{"formula": "Cu2FeVO4", "sg": "C2/m", "xc": "r2SCAN+U", "net moment [μB per atom]": 0.00}
{"formula": "Ni3GeP2", "sg": "Cmc21", "xc": "DFT-r2SCAN", "volume [Å³ per atom]": 12.7}
{"formula": "CoFe3V2O10", "sg": "C2", "xc": "r2SCAN+U", "largest altermagnetic splitting [eV]": 0.43, "mean altermagnetic splitting [eV]": 0.151, "lead of the best altermagnetic order over the best other [meV per magnetic atom]": 11.0}
{"formula": "silver metaphosphate", "sg": "I-4", "xc": "DFT-PBE", "net moment [μB per atom]": 0.00}
{"formula": "NaAu2Zn3", "sg": "P6/mmm", "xc": "DFT-r2SCAN", "net moment [μB per atom]": 0.00}
{"formula": "MnScAlO4", "sg": "R3m", "case": "bands: r2scan", "xc": "DFT-r2SCAN", "width W of the frontier d bands [eV]": 2.35, "strongest hopping in the frontier d bands [eV]": 0.465, "spread of the frontier d orbitals' levels [eV]": 1.20}
{"formula": "CaAl2Si2-type BaCd2As2", "sg": "P-3m1", "xc": "HSE06 with spin-orbit coupling", "excess of the least direct gap over the band gap by HSE06 with spin-orbit coupling [eV]": 0.00, "narrowing of HSE06's band gap by spin-orbit coupling [eV]": 0.11}
{"formula": "copper zinc germanium sulfide", "sg": "P-42m", "xc": "DFT-r2SCAN", "volume [Å³ per atom]": 19.4}
{"formula": "monoclinic PrNiO3", "xc": "DFT-HSE06", "volume [Å³ per atom]": 11.2, "measured": "PrNiO3 (Pnma): volume = 11.08 Å³/atom (diffraction)"}
{"formula": "rubidium manganese bromide", "sg": "P63/mmc", "xc": "r2SCAN+rVV10", "calculated least direct gap [eV]": 3.16}
{"formula": "Cu2MgZrSe4", "sg": "I-42m", "xc": "DFT-PBE", "net moment [μB per atom]": 0.00}
{"formula": "TaVCo2", "sg": "Fm-3m", "xc": "DFT-r2SCAN", "shear modulus [GPa]": 91, "Young's modulus [GPa]": 238}
{"formula": "VMn2B3", "sg": "Cmcm", "xc": "DFT-r2SCAN", "remark": "the magnetic order is undecided", "largest atomic moment [μB]": 2.07, "magnetisation [T]": 0.00, "size of the spin polarisation at Fermi level [%]": 0.0, "lead of parallel spins over the best other order [meV per magnetic atom]": -3.7}
{"formula": "SrB2C6", "sg": "P6/mmm", "xc": "DFT (LDA)", "volume [Å³ per atom]": 12.0}
{"formula": "high-pressure Ama2 lithium borohydride", "xc": "r2SCAN+D4", "net moment [μB per atom]": 0.00}
{"formula": "Cs2Tl7F9", "sg": "R3", "xc": "DFT-r2SCAN", "net moment [μB per atom]": 0.00}